Computed values

DFT-HSE06 gives Rh substituting for Ir in Mo3Ir [Pm-3n] (1 in 8) a substitution energy of 0.39 eV. HISS predicts that a (112̄0) thin film of ordered Mg₀.₂₅Zn₀.₇₅Te (about 11 Å thick, with Se for the outermost Te) has an ionization potential of 6.16 eV. HSE06+BSE gives the (112̄0) surface plane of Ga1 In1 Te1 [P3m1] (4.2 Å film) a binding energy of the lowest direct exciton of 0.472 eV and an energy of the lowest bright exciton of 0.803 eV. DFT-HSE06 predicts that the point defect Zr_Nb in Ge1 Nb2 [I4/mcm] (1 in 16) has a substitution energy of -0.46 eV. MACE-MPA-0 (machine-learned potential) predicts that the point defect Mn_W in Al3 Co3 Ti1 W1 [P4̄m2] (1 in 4) has a substitution energy of -0.74 eV. DFT-r2SCAN predicts that CaY2Ag6 [P6/mmm] has a density of states within about 0.2 eV of the Fermi level of 0.583 states/eV per atom. DFT-PBEsol gives the point defect v_P× in Ag1 Na2 O4 P1 [I4̄2m] (32-atom cell) a calculated widest gap near the Fermi level of 0.813 eV and a calculated gap between filled and empty levels of 0.124 eV. r2SCAN+SOC predicts that Ag1 Hf1 Sc1 [Pnma] has a formation energy of -0.09 eV/atom. HSE06+D3(BJ) gives an isolated sheet of Br3 Nd1 [Cmcm] (1 layer) an ionization potential of 7.61 eV. TASK predicts that a neutral H interstitial in CsRb2Ag3Bi2 [R-3m] (32-atom cell) has a calculated widest gap near the Fermi level of 1.284 eV and a calculated gap between filled and empty levels of 0.000 eV. DFT-PBEsol predicts that the point defect v_Pd× (3-fold site) in Bi2 Pd4 Sb2 Sr3 [P3̄m1] (44-atom cell, from the pure elements) has a formation energy of 0.98 eV. DFT-PBEsol gives Co substituting for Pt in A15 Mo3Pt [Pm-3n] (1 in 8) a substitution energy of 0.79 eV. DFT-r2SCAN gives the (11-20) surface of Ir3Co [P-6m2] (6.7 Å film) a magnetic moment of 0.80 μB/atom. DFT (LDA) predicts that an isolated sheet of ε-InSe [P6̄m2] (2 layers) has an electron affinity of 4.85 eV. When InSe (layered, R3m) is measured, the electron affinity is 4.45 eV (few layers). MACE-MPA-0 (machine-learned potential) gives Ga1 Ni1 Pt1 Sc1 [P6₃mc] a lowest optical phonon at the zone centre (negative if imaginary) of 63.52 cm⁻¹. PBEsol+DMFT gives Al5 Co2 Cu2 Ru1 [Amm2] a largest lasting moment of a d shell in the paramagnet of 0.366 μB, a largest instantaneous moment of a d shell of 1.346 μB and a mass enhancement of the quasiparticles of 1.457. MS-PBEl gives the point defect v_S× (site 1 of 2) in Mo3 S2 Se6 Ti1 [P3m1] (48-atom cell, from the pure elements) (remark: doubtful: it includes the strain energy of another functional's geometry) a formation energy of 3.06 eV. DFT-HSE06 predicts that the point defect Se_O (site 3 of 4) in ordered Sn₀.₂₅Ge₀.₇₅O₂ [P2/m] (1 in 32) has a calculated widest gap near the Fermi level of 1.893 eV and a calculated gap between filled and empty levels of 1.893 eV. SOGGA predicts that the point defect Co_Ni in Al4 Ni1 Pt2 Ru1 [I4/mmm] (1 in 4) has a substitution energy of 0.14 eV. BEEF-vdW predicts that the point defect Sn_Y× in Sn3 Y4 [I4̄3d] (28-atom cell, Y-rich) (remark: doubtful: it includes the strain energy of another functional's geometry) has a formation energy of 3.48 eV. OFR2 predicts that the point defect Srᵢ× in Fe1 O8 Ru1 Sr4 [Cmmm] (28-atom cell) has a density of states within about 0.4 eV of the Fermi level of 0.245 states/eV per atom, a spin polarisation near the Fermi level of -71.06 %, a net spin moment of the cell of 14 μB and a largest spin moment on one atom of 3.799 μB. mBEEF gives the (100) surface plane of Hf1 Ni1 Pt1 Zn1 [I4̄m2] (9.9 Å film) a density of states within about 0.2 eV of the Fermi level of 0.632 states/eV per atom. DFT-PBEsol gives a sheet of Cu2ZrS3 an electron affinity of 4.72 eV. DFT-PBEsol gives the point defect Au_Ag in Ag2 In1 Sc1 [Fm3̄m] (1 in 16) a substitution energy of -0.67 eV. DFT-r2SCAN gives CoNi3Ge2Si2 [Amm2] a density of states within about 0.4 eV of the Fermi level of 0.237 states/eV per atom. DFT-r2SCAN predicts that a neutral Co-on-Al antisite (site 1 of 3) in TiCo6Al5 [Cmmm] (36-atom cell) has a density of states within about 0.4 eV of the Fermi level of 0.393 states/eV per atom, a spin polarisation near the Fermi level of 37.52 %, a net spin moment of the cell of 10.02 μB and a largest spin moment on one atom of 2.195 μB. r2SCAN+D3(BJ)-ATM+SOC predicts that a neutral Pt-on-Sn antisite in LuPtSn [P31m] (27-atom cell, from the pure elements) (remark: doubtful: it includes the strain energy of another functional's geometry) has a formation energy of 0.40 eV. DFT (LDA) predicts that the (100) surface plane of Au1 K1 Te2 [P4/mbm] (4.0 Å film) has an electron affinity of 4.30 eV. SG4 predicts that Ni3 Pd3 Sn1 Sr2 [P1] has a density of states within about 0.4 eV of the Fermi level of 0.776 states/eV per atom and an energy of mixing from Sr2Pd6Sn and Sr2Ni6Sn in the C2/m structure of 10.23 meV/atom. BEEF-vdW gives the point defect v_Se× (next to 4 Pd) in Cu1 Pd5 Se8 [I4̄m2] (28-atom cell) a density of states within about 0.4 eV of the Fermi level of 0.524 states/eV per atom. PET-MAD-S 1.6 (machine-learned potential) gives Al1 Pt6 Y2 [C2/m] (remark: without LO-TO splitting) a highest zone-center phonon of 427 cm-1. r2SCAN+D3(BJ) predicts that Br2 Cl1 Zr1 [Amm2] has a lattice constant a of 6.164 Å, a lattice constant b of 11.44 Å and a lattice constant c of 6.718 Å.